DFT results

| Formula | Space group | Case | Theory | Cell volume per atom [Å^3/atom] | measured |
|---|---|---|---|---|---|
| AgBaGaZn₂ | Imm2 | under 4 GPa | HSEsol+SOC | 21 | - |
| β-O₃Te | - | (112̄0) in-plane biaxial strain of -3% | MS-B86bl | 11 | unstrained O3Te (R-3c): volume = 11.35 Å³/atom (diffraction) |
| CdSb₄Si₂Zn | I4̄ | - | SevenNet-l3i5 (machine-learned potential) | 30 | - |
| NbZn2Si | P4/mmm | - | rMS-RPBEl | 15 | - |
| Ir₃Rh₃Ta₂VZn₃ | Imm2 | - | GGA-PBEsol | 14 | - |
| In₃Pd₂ | P3̄m1 | (0001) in-plane biaxial strain of -0.8% | GGA-PBEsol | 19 | - |
| Al₆CuTi | Fm3̄m | - | HSE03 | 15 | - |
| HfZnZr | I4mm | - | LDA | 19 | - |